Computed values

intermetallic Mg2RhAl [P63/mmc, no. 194] by HISS => calculated band-gap energy 0.0 eV
In2CS [I-42d, no. 122] by WC => calculated band-gap energy 0.6 eV
Si2H6O2S [Cmcm, no. 63] by rVV10 => calculated band-gap energy 3.1 eV
TiIrCu4 [F-43m] by AM05 => calculated band-gap energy 0.0 eV
orthorhombic ZnSnN2 [Pna21] by r²SCAN+rVV10 => calculated band-gap energy 0.5 eV
Ruddlesden-Popper Sr2SnO4 [I4/mmm], at 3 GPa by HSE => calculated band-gap energy 4.7 eV; vs expt.: Sr2SnO4 (Cmce) at ambient pressure: optical gap = 4.6 eV (roughly, at an unstated temperature, by optical absorption)
titanium palladium oxide (TiPd2O6) [P-31m, no. 162] by r²SCAN => calculated band-gap energy 1.0 eV
β-PbO, +1.2% (100) biaxial strain by DD-RSH-CAM => calculated band-gap energy 3.3 eV; vs expt.: unstrained PbO (massicot, Pbcm): band gap = 2.8 eV
MnGeF4 [C2/c] by PBEsol+U => calculated band-gap energy 3.2 eV
intermetallic V2Ta2Mo3 [C2/m, no. 12], with the lattice vectors of V2W2Mo3 by HSE => calculated band-gap energy 0.0 eV
intermetallic Ni2CuGa [P4/mmm, no. 123], with the lattice vectors of Ni2CuSn by SCAN+rVV10 => calculated band-gap energy 0.0 eV
molybdenum germanide (Mo5Ge3) [I4/mcm, no. 140], under uniaxial strain of -2.25% in the [110] direction by r²SCAN => calculated band-gap energy 0.0 eV; vs expt.: unstrained Mo5Ge3 (I4/mcm): band gap = 0 eV (metallic, no gap)
intermetallic TiNiPb [F-43m, no. 216], with the lattice vectors of TiPtPb by HSE => calculated band-gap energy 0.4 eV
MgZn6S7 [R3m] by TM => calculated band-gap energy 2.3 eV
BaCoGa6 [P4/mmm] by DFT-LDA => calculated band-gap energy 0.0 eV
Ag2Al2S3Te [C2, no. 5], +1.6% uniaxial deformation along [001], cell otherwise fixed by PBE0 => calculated band-gap energy 3.3 eV